DFT results

PET-OMat-S (machine-learned potential) gives rock-salt scandium nitride an average volume per atom of 11.5 Å3/atom. As measured, ScN (Fm-3m) has a volume of 10.94 Å³/atom (diffraction). PET-OMat-S+D3(BJ) (machine-learned potential) predicts that Cd4S3Se [No. 156] has an average volume per atom of 26.1 Å3/atom. LDA gives Pb3AsPO8 [No. 160] (at 8 GPa) an average volume per atom of 12.5 Å3/atom. GFN1-xTB (tight binding) predicts that SnGe7Si4 [No. 156] (+2% biaxial strain in the (0001) plane) has an average volume per atom of 24.8 Å3/atom. PBE+U predicts that GdOs2B2 [No. 70] has an average volume per atom of 14.9 Å3/atom. LAK predicts that cadmium chloride [No. 58] has an average volume per atom of 25.5 Å3/atom. As measured, CdCl2 (R-3m) has a volume of 24.94 Å³/atom (diffraction). MACE-MPA-0+D3(BJ) (machine-learned potential) gives Sc2SiGeO7 [No. 8] an average volume per atom of 12.1 Å3/atom. vdW-DF-cx predicts that K2NaCl3 [No. 139] has an average volume per atom of 28.8 Å3/atom.